Benchmark for (C4H8N10)Cl2·2H2O (P-1)

Volume: measured: 9.98 Å³/atom (93 K, diffraction) | calculated: r2SCAN+rVV10 9.65 Å³/atom